DFT results

## CuNiFeKrS₄ (P1, #1)
r²SCAN+rVV10 results
formation enthalpy: -0.34 eV per atom

## copper molybdenum oxide (Cu₅MoO₄) (P1̄, #2)
r2SCAN results
formation enthalpy: -0.96 eV per atom

## spinel FeV₂O₄
r²SCAN+U+rVV10 results
average volume per atom: 10.8 Å3/atom
lab value: volume = 10.79 Å³/atom (diffraction)

## AlGeBi (Pm, #6)
r²SCAN+rVV10 results
magnetic moment: 0.00 μB/atom

## chromium vanadium fluoride (CrVF₇) (Imma, #74)
r²SCAN+U+rVV10 results
formation enthalpy: -2.99 eV per atom

## Nb2CoPd9 (I4/mmm)
r2SCAN results
average volume per atom: 15.0 Å3/atom

## B20 PtAl
r2SCAN results
occupied Pt d-band center: -3.98 eV

## Cd3Pt(OH)6F2 (C2/m)
r²SCAN+rVV10 results
magnetic moment: 0.00 μB/atom